DFT results

When Sc₃TlIn₂Te₆ (C2/m) is calculated with DFT-HSE06, the calculated E_g is 0.21 eV.

When HfPb₂SiO₈ (I4̄m2) (at the lattice parameters of HfSn₂SiO₈) is calculated with DFT (LDA), the calculated E_g is 1.98 eV.

When SrAg₂PbS₄ (I4̄2m) (+0.75% [100] uniaxial strain) is calculated with DFT-r2SCAN, the calculated E_g is 0.00 eV.

We ran HSE12 on Ti₃Mo₃AgCu (R3) and found that its calculated E_g is 0.00 eV.

We ran DD-r²SCANH on Al4SiGe3P4 (Cm) (-1% biaxial strain in the (001) plane) and found that its calculated E_g is 1.35 eV.

When TiNbC (I41md) (on the lattice of TiVC) is calculated with DFT-HSE06, the calculated E_g is 0.00 eV.

We ran DFT-r2SCAN on ordered Ga₀.₅Al₀.₅As₀.₇₅P₀.₂₅ (R3m) and found that its calculated E_g is 1.56 eV.

When Zn₃WN₄ (I4̄2m) is calculated with HSEsol, the calculated E_g is 3.22 eV. In experiments on Zn3WN4 (Pmn21), the band gap is 4.0 eV (powder, diffuse reflectance).

When TiRuAl₅ (P4/mmm) is calculated with DFT-r2SCAN, the calculated E_g is 0.00 eV.

When Pd₂Pt₂Ge (Pm) is calculated with BEEF-vdW, the calculated E_g is 0.00 eV.

We ran DFT-HSE06 on Ba₂Zn₂Al (C2/m) and found that its calculated E_g is 0.00 eV.

We ran BLYP+D3 on In4GaP3Sb2 (R3m) (+1.6% biaxial strain in the (11-20) plane, other dimensions held) and found that its calculated E_g is 0.00 eV.

When TiSTe (P6̄m2) (at a pressure of 4.5 GPa) is calculated with DFT-r2SCAN, the calculated E_g is 0.00 eV.

We ran DFT-r2SCAN on Cu₂AlBSe₄ (I4̄) (-1.5% [001] uniaxial strain) and found that its calculated E_g is 1.85 eV.

We ran rVV10 on ordered In₀.₂Al₀.₈P₀.₄Sb₀.₆ (R3m) (at a pressure of 4 GPa) and found that its calculated E_g is 0.43 eV.

We ran HSE03+SOC on Ba2Cd3Ag (R-3m) (on the lattice of Ba2Mg3Ag) and found that its calculated E_g is 0.00 eV.